Rb6AlSb3 in P2_1/m, monoclinic
functional: DD-r2SCANH with spin-orbit coupling
calculated band gap: 1.36 eV

Ba3PtO4 in P4/mbm, tetragonal
functional: hybrid DFT (HSE06)
calculated band gap: 1.19 eV

AgNbO3 in Cmcm, orthorhombic
functional: hybrid DFT (HSE06)
calculated band gap: 2.42 eV
experimental value: AgNbO3 (Pbcm): band gap = 2.8 eV (polycrystal, UV-vis absorption)

Sr8Ta15SbO48 in P1
functional: r2SCANh
calculated band gap: 4.73 eV

AcNiIn in C2/m
functional: DFT (r2SCAN)
calculated band gap: 0.00 eV

Li3LaSb2 in P-3m1, trigonal
functional: hybrid DFT (HSE06)
calculated band gap: 0.44 eV

Sr2CaPd3O6 in Fmmm, orthorhombic
functional: GW (G0W0 from r2SCAN)
calculated band gap: 2.85 eV

CaSnAs2 in I-42d
functional: HSEsol
calculated band gap: 1.34 eV

Zn5TeSe4 in I-4m2, tetragonal
functional: hybrid DFT (HSE06)
calculated band gap: 2.13 eV

Zn3Al2SeS5 in R3, rhombohedral
functional: hybrid DFT (HSE06)
calculated band gap: 3.45 eV

Ba3In2(AsO4)4 in P2_1/c, monoclinic
functional: hybrid DFT (HSE06)
calculated band gap: 5.01 eV

BaIn2Te2S2 in Cccm
functional: hybrid DFT (HSE06)
calculated band gap: 2.49 eV

MnRhBi3 in Cmmm
functional: DFT (r2SCAN)
calculated band gap: 0.00 eV

Ra3V4O13 in C2/c, monoclinic
functional: hybrid DFT (HSE06)
calculated band gap: 4.55 eV

Cu2GeTe2Se in Imm2
functional: DFT (r2SCAN)
calculated band gap: 0.00 eV

CaPt3O6 in Cmmm, orthorhombic
functional: hybrid DFT (HSE06)
calculated band gap: 1.11 eV

Y2O2(O2) in C2/m, monoclinic
functional: hybrid DFT (HSE06)
calculated band gap: 5.80 eV

ZnSb2Te4 in R-3m, rhombohedral
functional: hybrid DFT (HSE06)
calculated band gap: 0.16 eV

Ga7Al8BAs8P8 in P1, triclinic
functional: r2SCANh
calculated band gap: 2.07 eV

Nb18Ga11Bi in C2
functional: DFT (r2SCAN)
calculated band gap: 0.00 eV

Ta4Os in I4/m
functional: DFT (r2SCAN)
calculated band gap: 0.00 eV

Zn3BeSe4 in P-43m, cubic
functional: r2SCAN+rVV10
calculated band gap: 2.47 eV

YPdTl in P-62m, hexagonal
functional: DFT (r2SCAN)
calculated band gap: 0.00 eV

Mg15PtS16 in Im-3m, cubic
functional: r2SCANh
calculated band gap: 1.86 eV

Tl3AsO4 in P63
functional: DD-r2SCANH with spin-orbit coupling
calculated band gap: 3.84 eV

DyBiTe in P4/nmm, tetragonal
functional: hybrid DFT (HSE06)
remark: 4f levels left out
calculated band gap: 0.00 eV

PbCuPdSe3 in P2_12_12_1, orthorhombic
functional: hybrid DFT (HSE06)
calculated band gap: 0.00 eV

SiTe in Cmc2_1, orthorhombic
functional: hybrid DFT (HSE06)
calculated band gap: 0.96 eV
experimental value: SiTe (amorphous): optical gap = 1.24 eV (mobility edge to mobility edge transition, pump-probe reflectivity)

Re3Se7Br7 in P31c, trigonal
functional: hybrid DFT (HSE06)
calculated band gap: 2.12 eV

Ba2SnTe3 in C2/c, monoclinic
functional: HSEsol
calculated band gap: 2.11 eV

BaGe7P10 in P1, triclinic
functional: DD-r2SCANH with spin-orbit coupling
calculated band gap: 1.32 eV

TmCoO3 in Pnma, orthorhombic
functional: hybrid DFT (HSE06)
remark: 4f levels left out
calculated band gap: 3.25 eV